crystal; space group; system; functional; remark; result; experimental value
tetragonal Ag2HgI4 (101) surface; I-42m; thickness t = 11.3 Å; HSE12s; -; calculated Eg (direct) 2.760 eV; Ag2HgI4 (I-4): band gap 2.45 eV (nanostructure, diffuse reflectance)
trigonal Al2Se3; P3m1; sheet, 1L; r2SCAN+D3(BJ); -; calculated Eg (direct) 2.289 eV; bulk Al2Se3 (defect wurtzite, P63mc): band gap 3.1 eV (300 K)
CaMgSb2; -; (100) film, ~9 Å thick ({100} of the parent tetragonal lattice), outermost Mg replaced by Zn; HISS; -; calculated Eg (direct) 0.754 eV; -
rhombohedral Ga4AlN2P3 (11-20) surface; R3m; thickness t = 5.4 Å; HSE12s; -; calculated Eg (direct) 1.636 eV; -
avogadrite (KBF4); Pnma; (100)-oriented surface, thickness t = 13.0 Å; HSE06; -; calculated Eg (direct) 9.151 eV; -
monoclinic YBiO4 (001) surface; P2/c; thickness t = 10.9 Å; PBEsol; -; calculated Eg (direct) 1.070 eV; -
SnZrS3; Pnma; (010) surface, 3.7 Å film; HISS; -; calculated Eg (direct) 3.180 eV; bulk SnZrS3 (Pnma): band gap 1.16 eV (powder, optical measurement)
orthorhombic Ba2HgAsBi (110) surface; Cmc21; thickness t = 9.2 Å; HSE06; -; calculated Eg (direct) 1.068 eV; -
monoclinic TeSe5 (100) surface; C2; thickness t = 10.5 Å; HSE06@PBE; -; calculated Eg (direct) 1.499 eV; -
monoclinic Al6AsSb5 (100) surface; C2; thickness t = 6.4 Å; PBEsol+D3; doubtful: the gap is so narrow that the bands may be crossed or inverted; calculated Eg (direct) 0.087 eV; -
trigonal KTlAu2Te2 (11-20) surface; P-3m1; thickness t = 7.0 Å; PBEsol; -; calculated Eg (direct) 0.830 eV; -
PtTe; -; (101) film, about 14 Å thick; HSE06; doubtful; calculated Eg (direct) 1.042 eV; -
InGaPAs; Pmm2; -; HSE06; -; calculated Eg (direct) 1.112 eV; -
monoclinic MgPbBr4; P2/m; sheet, 1L; HSE06+D3; -; "calculated Eg (direct) 4.637 eV; reciprocal of the direction-averaged inverse hole effective mass 0.809 m₀"; -
rhombohedral AlPSe3; R3; sheet, 2 ML; vdW-DF3-opt2; -; calculated Eg (direct) 0.819 eV; -
rhombohedral Mg2Cd3SSe4 (11-20) surface; R3m; thickness t = 6.3 Å; HSE06; -; calculated Eg (direct) 2.821 eV; -